{"formula": "Gd₄Al₄O₁₁", "sg": "Pm", "xc": "r2SCAN", "magnetic moment [μB per atom]": 0.0}
{"formula": "Ba2LaCu2NbO8", "sg": "I4/mcm", "xc": "r2SCAN", "magnetic moment [μB per atom]": 0.0}
{"formula": "spinel CoCr₂O₄", "xc": "r2SCAN+U", "magnetic moment [μB per atom]": 0.4, "observed": "saturation moment per atom = 0.0257 μB (spinel, 0 K)"}
{"formula": "SrV3O7", "sg": "Pnma", "xc": "r2SCAN+U", "magnetic moment [μB per atom]": 0.0}
{"formula": "GdNi₂B₂C", "sg": "I4/mmm", "xc": "r2SCAN", "magnetic moment [μB per atom]": 1.2, "observed": "saturation moment per atom = 1.2 μB (single crystal, in a saturating field, 1.5 K, extraction magnetometry)"}
{"formula": "Cu₂Mg(PO₄)₂", "sg": "P1", "xc": "r2SCAN", "magnetic moment [μB per atom]": 0.0}
{"formula": "double perovskite Ca₂ScOsO₆", "xc": "r2SCAN", "magnetic moment [μB per atom]": 0.0}
{"formula": "MnZr(AsO₄)₂", "sg": "I4̄m2", "xc": "r2SCAN+U", "magnetic moment [μB per atom]": 0.0}